Calculated properties

crystal	space group	system	theory	computed bandgap energy [eV]	experiment
rubidium iodide	F-43m	-	HSE06	4.83	RbI (rocksalt, Fm-3m): band gap = 6.1 eV
SrScCuTe3	Cmcm	-	r²SCAN-L	0.50	-
Cu2In2Sb	P-3m1	-	r2SCAN	0.00	-
HfTaNbAu	I4/mmm	-	MS1	0.00	-
ordered Mg0.5Zn0.5O	Cmmm	-	HSE06	3.77	Mg0.5Zn0.5O (alloy): band gap = 4.5 eV (film)
Ga2Al3N5	R3m	-	r2SCAN	3.19	Ga2Al3N5 (alloy, P63mc): band gap = 5.0 eV (film, 10 K, band-edge photoluminescence peak)
MgPb4SeTe4	Imm2	on the lattice of MgHg4SeTe4	HISS	0.00	-
Ca2BiSb2	Immm	+2.4% biaxial strain in the (100) plane	r2SCAN	0.00	-
Na2TiWN4	I-4	-	HSE06	3.55	-
LaAuOS	Cmme	-	HSE06	1.58	-
CsTlO2	R-3m	-2.25% biaxial strain in the (0001) plane, other dimensions held	HSE06	2.37	-
HgPb3S3Se	R3m	-	rVV10	0.52	-
Zr2GeSi2	C2/c	-	TM	0.00	-
GaAl2AsN2	P3m1	-	AM05	0.00	-
In3N2P	P3m1	+3% uniaxial strain along [11-20], other dimensions held	HSE06	0.00	-
Co2RhNi3Mg6	Immm	+2% biaxial strain in the (001) plane, other dimensions held	PBEsol	0.00	-